Calculated properties

MgSc$_{2}$Hf [P4/mmm]
functional: optB88-vdW
density of states within about 0.4 eV of the Fermi level: 1.094 states/eV per atom

MgSO4 [I-4]
functional: HSE
volume: 18 Å³/atom
experiment: MgSO4 (Pnma): volume = 11.35 Å³/atom (293 K, diffraction)

(100) Fe$_{2}$PtNi surface [I$\bar{4}$m2], thickness t = 3.7 Å
functional: HSE
magnetic moment: 2.0 μB/atom

(11$\bar{2}$0) La$_{3}$P$_{2}$ surface [R$\bar{3}$m], thickness t = 8.3 Å
functional: GGA-PBEsol
density of states within about 0.2 eV of the Fermi level: 1.016 states/eV per atom

PtPd$_{2}$Te$_{3}$Se$_{3}$, two-dimensional crystal
functional: HSE12
remark: doubtful
electron affinity: 3.9 eV

Sn2S3 [P21/m], sheet, 1 layer
functional: HSE
electron affinity: 4.4 eV
experiment: Sn2S3 (Pnma): electron affinity = 3.56 eV (single crystal, 300 K, XPS and IPES)

Sn$_{4}$SiGe$_{3}$ [Pm], neutral V$_{\mathrm{Sn}}$ center (site 8 of 8), supercell size: 32 atoms, reference: pure elements
functional: vdW-DF2
remark: doubtful: it includes the strain energy of another functional's geometry
formation energy: -1.5 eV

(100) Cu$_{2}$In$_{2}$Sb surface [C2/m], thickness t = 4.3 Å
functional: TASK
work function: 4.5 eV

Pd2Ag2Al [I4/mmm], neutral Ag vacancy, 25-atom cell
functional: r²SCAN
density of states within about 0.4 eV of the Fermi level: 0.244 states/eV per atom

(11$\bar{2}$0) Mn$_{2}$Rh$_{3}$Ge surface [P$\bar{3}$m1], thickness t = 4.2 Å
functional: GGA-PBEsol
surface energy: 2.0 J/m2

B3 beryllium telluride, Fe$_{\mathrm{Be}}$ center, 1 of 16 replaced
functional: PBEsol+U
remark: doubtful: the moment doesn't fit the electron count, so bands are partly filled on this k-mesh
net spin moment of the cell: 3.841 μB
largest spin moment on one atom: 3.484 μB

barium aluminate [P6$_{3}$22], Fe$_{\mathrm{Al}}$ center, Fe doping level: 25%
functional: r2SCAN+SOC
net spin moment of the cell: 4.999 μB
largest spin moment on one atom: 3.993 μB
largest orbital moment on one atom, in size: 0.012 μB

BaPdAuGe2 [Cmme], K substituting for Ba, on 1 of 6 sublattice sites
functional: r²SCAN
substitution energy: 1.8 eV

(010) barium orthosilicate surface [P2$_{1}$/m], thickness t = 11.4 Å
functional: r²SCAN
surface energy: 0.6 J/m2

β-PdCu, Mg$_{\mathrm{Pd}}$ center, Mg doping level: 25%
functional: HSEsol
density of states within about 0.4 eV of the Fermi level: 0.225 states/eV per atom

PdBi2MnO6 [R3], Cr substituting for Mn, 1 in 4
functional: PBEsol+DMFT
remark: not the ground state
largest lasting moment of a d shell in the paramagnet: 3.054 μB
largest instantaneous moment of a d shell: 3.238 μB

MnIr$_{3}$ [I4/mmm], neutral V$_{\mathrm{Ir}}$ center (site 1 of 2), 32-atom simulation cell
functional: GGA-PBEsol
density of states within about 0.4 eV of the Fermi level: 0.944 states/eV per atom
spin polarisation near the Fermi level: -2.97 %
net spin moment of the cell: 1.689 μB
largest spin moment on one atom: 2.701 μB

Ti5Ru4Al [P4/mmm]
functional: GGA-PBEsol
formation energy: -0.7 eV/atom

Au$_{3}$Sn$_{2}$Bi$_{2}$ [C2/m]
functional: HISS
density of states within about 0.4 eV of the Fermi level: 0.312 states/eV per atom

AgNi2GaF8 [Cmmm]
functional: r2SCAN+rVV10
remark: doubtful: it includes the strain energy of another functional's geometry
formation energy: -2.2 eV/atom

Sr$_{6}$Cu$_{5}$AgZn$_{6}$ [P$\bar{6}$]
functional: GGA-PBEsol
volume: 22 Å³/atom

K$_{2}$Hg$_{2}$SO$_{3}$Cl$_{4}$ [P2$_{1}$/m], neutral V$_{\mathrm{O}}$ center (2-fold site), supercell size: 24 atoms, reference: pure elements
functional: SCAN+rVV10
remark: doubtful: it includes the strain energy of another functional's geometry
formation energy: 2.7 eV

Ti$_{3}$Mo$_{3}$Al$_{2}$ [R32]
functional: r²SCAN
lattice constant a: 7.102 Å
lattice constant c: 8.624 Å
density: 6.419 g/cm³
mean distance to the nearest neighbour: 2.565 Å
shortest distance between two atoms: 2.506 Å

Ru$_{2}$RhNi$_{2}$Al$_{5}$ [P4mm], neutral V$_{\mathrm{Ru}}$ center (14-fold site), 40-atom simulation cell
functional: LDA
density of states within about 0.4 eV of the Fermi level: 0.427 states/eV per atom

CoPt9Sn2 [P4/mmm]
functional: r²SCAN
remark: not the ground state
lattice constant a: 3.975 Å
lattice constant c: 11.95 Å

(010) YNbN$_{2}$ surface [Pnma], thickness t = 6.5 Å
functional: GGA-PBEsol
density of states within about 0.2 eV of the Fermi level: 0.504 states/eV per atom

HfPt$_{6}$Cu [P4/mmm], Mn$_{\mathrm{Cu}}$ center, 1 of 4 replaced
functional: r²SCAN
density of states within about 0.4 eV of the Fermi level: 0.723 states/eV per atom
spin polarisation near the Fermi level: 2.85 %
largest spin moment on one atom: 4.236 μB

Rb$_{2}$TiCl$_{4}$Br$_{2}$ [I4/mmm]
functional: GW (G0W0@r2SCAN)
theoretical smallest direct gap: 4.564 eV

Sn$_{2}$SSe$_{3}$ [Cm]
functional: HSE06+D3
lattice constant a: 25.98 Å
lattice constant b: 3.775 Å
lattice constant c: 6.526 Å
density: 5.426 g/cm³
mean distance to the nearest neighbour: 2.635 Å
β of the conventional cell: 104.4 °

HfCu$_{4}$Al [F$\bar{4}$3m], Ni$_{\mathrm{Cu}}$ center, 1 of 16 replaced
functional: SCAN
density of states within about 0.4 eV of the Fermi level: 0.366 states/eV per atom

Ti$_{6}$In$_{2}$N [Fm$\bar{3}$m]
functional: vdW-DF-cx
remark: doubtful: it includes the strain energy of another functional's geometry
formation energy: -0.6 eV/atom

AgNiPtO$_{4}$ [Imma]
functional: BEEF-vdW
density of states within about 0.4 eV of the Fermi level: 0.230 states/eV per atom
spin polarisation near the Fermi level: 74.41 %
largest spin moment on one atom: 0.802 μB